First-principles data

SnVPtS6 in Cm by rev-vdW-DF2 → volume 20 A^3/atom
La3 Mg1 Y2 in P4/mmm, tetragonal by HSE06 → calculated energy gap 0.0 eV
CaAl2Si2-type BaMg2As2 in P-3m1, trigonal, (11-20) surface, 11.2 Å film by PBEsol → VBM depth below vacuum 4.0 eV
Pd1 Si2 Zr2 in Immm, orthorhombic, (100) surface, 5.7 Å film by LDA (remark: doubtful: it includes the strain energy of another functional's geometry) → surface formation energy 2.5 J/m²
Cd1 S4 Te2 Zn5 in P3m1, trigonal, Se(Te) (site 1 of 2), 1 in 8 by PBEsol → substitution energy E_sub -0.8 eV
Te1 Ti2 in C2/m, monoclinic, (100) surface, 14.1 Å film by PBEsol → calculated energy gap 0.0 eV
Au2 Rh1 Zn3 in P4/mmm, tetragonal, (110) surface, 6.4 Å film by PET-OMat-S (machine-learned potential) → surface formation energy 1.0 J/m²
Fr1 O3 Sb1 in R-3, rhombohedral by PBEsol → unit cell dimension a 5.414 Å, c-axis length 27.19 Å
foordite (tin niobate), (001) surface, 5.6 Å film by HSE06 (remark: doubtful: the cells may differ in a second way, such as a distortion that only some of them made, so their differences needn't come from the stated change) → calculated energy gap 4.1 eV; vs measured: bulk SnNb2O6 (C2/c): band gap = 2.4 eV
NbCoNiAl in F-43m, neutral Al-on-Ni antisite, 32-atom cell by r2SCAN (remark: doubtful) → mean density of states in a window of roughly ±0.4 eV centred on EF 0.607 states/eV per atom, spin polarization ratio near the Fermi energy -27.64 %, total spin moment per cell 10.99 μ_B, max. atomic spin moment ms 1.446 μ_B
B3As2Sb in I-4m2 by r2SCAN → unit cell dimension a 3.494 Å, c-axis length 14.88 Å
Co1 P1 Zr4 in P4/mcc, tetragonal, Rh(Co), 1 in 4 by BLYP (remark: doubtful: it includes the strain energy of another functional's geometry) → substitution energy E_sub -0.9 eV